First-principles data

In the lab, MnNi3 (Pm-3m) shows a volume of 11.60 Å³/atom (diffraction). With PW91, we obtain for Cu3Au-type MnNi3 an atomic volume of 11.3 Å^3/atom.

As measured, Bi8Te9 (R-3m) has a volume of 34.02 Å³/atom (diffraction). Calculations on Bi8Te9 in R-3m with PBE+D3(BJ) yield an atomic volume of 33.5 Å^3/atom.

As measured, NiSi2 (Fm-3m) has a volume of 13.17 Å³/atom (diffraction). Calculations on fluorite-type NiSi2 with PBEsol yield an atomic volume of 13.0 Å^3/atom.

Calculations on AgAl in R-3m with EAM (force field) (remark: doubtful: it relaxed to a cell whose proportions differ from the given one's by over 8%) yield an atomic volume of 16.6 Å^3/atom.